We ran HSEsol on calcite-type iron borate (remark: not the ground state) and found that its largest single-site spin moment (m_max) is 4.120 μ_B. When FeBO3 (R-3c) is measured, the ordered moment is 4.7 μB (for Fe, 77 K).

We ran DFT-LDA on ε-InSe (P-6m2) and found that its volume per atom is 27.9 Å³ per atom.

When SrSnTi2O6 (P4/mmm) is calculated with PW91, the theoretical bandgap energy is 1.53 eV.

We ran PBE+D3(BJ) on AlB3N4 (Imm2) (pressurized to 4.5 GPa) and found that its lowest optical-branch frequency at the BZ center (negative for an imaginary mode) is -219.9 cm^-1.

When Ba2SrZr3O9 (Pmm2) is calculated with PBEsol+U, the effective mass of electrons is 0.50 mₑ.

When Au4N3Br2Cl (C2) (uniaxial strain ∥ [100]: +1.5%) is calculated with r²SCAN, the longest N bond length in the first coordination shell is 2.077 Å and the mean lateral strain ε_lat is -0.478 %.

We ran rSCAN on HfSnSi2O8 (I-4m2) (remark: doubtful: it includes the strain energy of another functional's geometry) and found that its heat of formation is -2.86 eV/atom.

We ran GGA-PBEsol on SnGeSb4Se8 (Cm) and found that its volume per atom is 26.9 Å³ per atom.

When HfSSe (P3m1) (under biaxial strain of +1% in the (0001) plane) is calculated with MACE-MPA-0+D3(BJ) (machine-learned potential), the volume per atom is 23.1 Å³ per atom.

When a freestanding sheet of MnFeSSe (uniaxial strain εyy = -2.4%, y in-plane and ⊥ shortest lattice vector) is calculated with HSEsol (remark: doubtful), the largest single-site spin moment (m_max) is 3.814 μ_B.

We ran DFT-LDA on Ga3AlP4 (P-4m2) and found that its bulk modulus B is 90 GPa.

We ran GGA-PBE on β-magnesium chloride (P-3m1) and found that its theoretical bandgap energy is 5.57 eV. When MgCl2 (R-3m) is measured, the band gap is 9.2 eV.

We ran GGA-PBE on CuPt-ordered Ga2PAs (R3m) (remark: doubtful) and found that its average ε∞ is 12.73 and its directionally averaged long-wavelength refractive index is 3.568.

When CdI2-type hafnium disulfide (under biaxial strain of +1% in the (0001) plane) is calculated with DFT-LDA, the energy relative to the unstrained structure is 2.093 meV atom⁻¹ and the mean biaxial stress (tension positive) is 1.721 GPa.

When Fe2S2O9 (Fdd2) is calculated with PBE+U, the net magnetic moment μ is 0.00 μB/atom.

When monoclinic aluminum niobate (biaxially strained by +4.5% in the (100) plane, cell otherwise fixed) is calculated with GGA-PBE, the theoretical bandgap energy is 3.47 eV.

We ran optB88-vdW on NbSSe (P-3m1) and found that its volume per atom is 21.6 Å³ per atom.

When a freestanding sheet of Bi2ScSbTe6 is calculated with PW91 (remark: doubtful), the ionisation energy is 5.04 eV.

We ran HSE06@PBE on GeSi5 (Imm2) (pressurized to 2 GPa) and found that its theoretical direct band gap is 1.613 eV.

We ran GGA-PBE on Sr2HfPbO6 (I4/m) (cell parameters taken from Sr2HfSnO6) (remark: doubtful) and found that its harmonic average of the effective mass of holes over crystal directions is 1.409 mₑ.

We ran DFT-LDA on Zr3Ti2O10 (C2/m) and found that its harmonic average of the effective mass of holes over crystal directions is 0.962 mₑ.

When Pb2GaSbO6 (P4/mmm) is calculated with HSE, the theoretical direct band gap is 1.855 eV.

We ran GGA-PBE on CoCu5Sn6 (R-3) (under biaxial strain of -1.5% in the (0001) plane) and found that its relative change in the (0001) interplanar spacing is 1.295 %.

When W2MoSi6 (Fmmm) (uniaxial strain ∥ [001]: -0.75%) is calculated with GGA-PBEsol, the energy relative to the unstrained structure is 1.083 meV atom⁻¹ and the uniaxial stress (+ tensile, − compressive) is -3.497 GPa.

When CoNiCu2 (Pmmm) is calculated with DFT-LDA, the theoretical bandgap energy is 0.00 eV.

We ran GGA-PBE on dicalcium ruthenate (Cmce) (remark: doubtful: the run may have ended in a false, metastable or unconverged electronic or spin state) and found that its electronic DOS in a window of about ±0.4 eV centered on the Fermi energy is 0.556 states/eV per atom and its largest single-site spin moment (m_max) is 0.000 μ_B. Experiment gives Ca2RuO4 (Pbca) an ordered moment of 1.3 μB (for Ru, by neutron diffraction, on a powder).

We ran PBE+D4 on CdZn4S5 (I-4m2) and found that its effective mass of electrons is 0.16 mₑ.

When Zr2Ag (I4/mmm) (pressurized to 3 GPa) is calculated with GGA-PBEsol, the volume change is -2.573 %.

When LaHF (F-43m) (at 12 GPa) is calculated with GGA-PBEsol, the electronic DOS in a window of about ±0.2 eV centered on the Fermi energy is 0.386 states/eV per atom and the mean Fermi speed is 4.714 10⁵ m/s.

We ran GGA-PBE on MgCu2O4 (I41/a) and found that its volume per atom is 10.0 Å³ per atom.

We ran PW91 on a sheet of InAsSTe2 (remark: doubtful: it includes the strain energy of another functional's geometry) and found that its heat of formation is -0.06 eV/atom.

When Li8HfO6 (R-3) (under biaxial strain of +3.6% in the (0001) plane) is calculated with PET-OMAD-S (machine-learned potential), the energy relative to the unstrained structure is 12.99 meV atom⁻¹ and the mean biaxial stress (tension positive) is 6.239 GPa.